First-principles data

At the PBEsol+D3 level, rock-salt ZnO (space group Fm-3m) (+1% uniaxial strain along [110]) shows a calculated band gap of 1.2 eV. When unstrained ZnO (P63mc) is measured, the band gap is 3.37 eV (powder, 10 K, photoluminescence).

At the r2SCAN meta-GGA level, Ta2Mo4CN5 (space group P3m1) shows a density of states within about 0.4 eV of the Fermi level of 0.377 states/eV per atom.

According to HSE06@PBE, AlTaN2O (space group C2/m) (+2.4% (001) biaxial strain) has a calculated smallest direct gap of 2.783 eV.

According to GGA-PBEsol, TeSe (space group P1) (P1 ordered phase, 67% dissimilar pairs) has a volume of 28 Å³ per atom.

At the r2SCAN meta-GGA level, La2FeAlO6 (space group P4/mmm) (remark: doubtful: it includes the strain energy of another functional's geometry) shows a formation energy of -3.2 eV per atom.

According to GGA-PBEsol, TiSiC2 (space group R3m) (-1% (0001) biaxial strain) (remark: without LO-TO splitting) has a highest zone-center phonon of 761 cm⁻¹.

At the EDIP (force field) level, 3C-silicon carbide (-1.5% (111) biaxial strain) shows an energy relative to the unstrained cell of 7.595 meV/atom and a mean in-plane stress, positive in tension of -7.967 GPa.

According to GGA-PBEsol, yttrium scandate (space group R-3c) has a formation energy of -3.6 eV per atom.